| Compound | Space group | Case | experiment | Functional | Remark | Result |
|---|---|---|---|---|---|---|
| ZrSe₂ | - | 2D form | - | DFT (PBEsol) | - | ionization energy 5.53 eV |
| Ba₃PbS₄ | Pm3̄m, #221 | - | - | optB88-vdW | - | hole mass (harmonic mean over directions) 0.249 m_e |
| GeBiSbTe4 | R3m | -0.8% uniaxial strain along [1-100] | - | DFT-LDA | - | volume 29.5 Å³/atom |
| Co₅Ge₂Si₃ | P4/mmm, #123 | +0.75% (001) biaxial strain | - | DFT (PBEsol) | - | lattice constant a 2.770 Å; lattice constant c 14.47 Å; density 7.841 g/cm³; mean distance to the nearest neighbour 2.400 Å; shortest distance from Si to its first shell of neighbours 2.347 Å; longest distance from Si to its first shell of neighbours 2.408 Å |
| Ti₃VO₈ | P4̄m2, #115 | +1.6% strain along [001], no Poisson relaxation | - | DFT (PBE) | - | net moment 0.08 μB/atom |
| TaTiCN | P3m1, #156 | - | - | PET-OMAD-S (machine-learned potential) | - | bulk modulus 275 GPa |
| NiAuCu2In2 | P-6m2 | - | - | DFT (PBE) | - | density of states within about 0.2 eV of the Fermi level 0.328 states/eV per atom |
| W₃SnC | Pm3̄m, #221 | - | - | SevenNet-l3i5 (machine-learned potential) | - | longitudinal speed of sound in a polycrystal 4.514 km/s; transverse speed of sound in a polycrystal 1.927 km/s; elastic Debye temperature 261.3 K |
| Janus SnSSe | P3m1, #156 | biaxially strained by +1.6% in the (0001) plane, cell otherwise fixed | SnSSe (alloy, P-3m1): band gap = 1.59 eV (nanostructure, diffuse reflectance) | PBEsol+D3(BJ) | - | calculated band gap 0.63 eV |
| PbO | Fm3̄m, #225 | - | PbO (P4/nmm): volume = 19.63 Å³/atom (78 K, diffraction) | optB88-vdW | - | volume 18.4 Å³/atom |
| ZrGeO₄ | I4̄m2, #119 | - | ZrGeO4 (I41/a): bulk modulus = 238 GPa | DFT (PBEsol) | - | bulk modulus 184 GPa |
| BaCoSO | Cmcm | -2% biaxial strain in the (100) plane | - | DFT (PBE) | doubtful | spin polarisation near the Fermi level -87.39 % |
| SnCSi₆ | R3m, #160 | - | - | GFN1-xTB (tight binding) | - | elastic constant C44 27.51 GPa |
| spinel Ge₃N₄ | - | biaxially strained by +1.5% in the (001) plane, cell otherwise fixed | - | PET-MAD-S 1.6 (machine-learned potential) | - | lowest optical phonon at the zone centre (negative if imaginary) 139.9 cm⁻¹ |
| MgSO4 | Cmcm | -1% biaxial strain in the (001) plane | - | DFT (PBEsol) | - | energy relative to the unstrained cell 1.671 meV/atom; mean in-plane stress, positive in tension -2.037 GPa |
| MoNiSi | F4̄3m, #216 | - | - | DFT (PBEsol) | - | energy of formation -0.01 eV/atom |
| BaAl₂TiO₆ | R32, #155 | - | - | r²SCAN+D3(BJ)-ATM | - | mean electron mass 1.08 m_e |
| Co3PdSi4 | R3 | - | - | r2SCAN meta-GGA | - | volume 11.4 Å³/atom |
| Te-I | - | -0.8% [112̄0] uniaxial strain | - | PET-OMAD-S+D3(BJ) (machine-learned potential) | doubtful | energy relative to the unstrained cell -0.009 meV/atom; uniaxial stress, positive in tension -0.008 GPa |
| rutile HfO₂ | P4₂/mnm, #136 | -3% [100] uniaxial strain | unstrained HfO2 (phase not stated): electronic permittivity = 4 (refractive index squared), refractive index = 2.08 (at 600 nm, 298 K) | DFT (PBEsol) | - | lowest optical phonon at the zone centre (negative if imaginary) 96.06 cm⁻¹; mean electronic relative permittivity 4.739; long-wavelength refractive index (mean over directions) 2.177 |
| RuRh | R3̄m, #166 | -0.75% (112̄0) biaxial strain | - | r2SCAN meta-GGA | doubtful: the average over energy may be far from the value at the Fermi level itself, and can even change the other way | density of states within about 0.2 eV of the Fermi level 0.975 states/eV per atom |
| MoO₂ | P4₂/mnm, #136 | keeping the HfO₂ lattice | - | DFT-LDA | - | calculated band gap 0.00 eV |
| SnGeSb₂Te₅ | Cm, #8 | +2% (010) biaxial strain | - | DFT-LDA | doubtful | energy relative to the unstrained cell 6.212 meV/atom |
| mu-Nb₇Fe₆ | - | - | - | DFT (PBEsol) | - | net moment 0.45 μB/atom |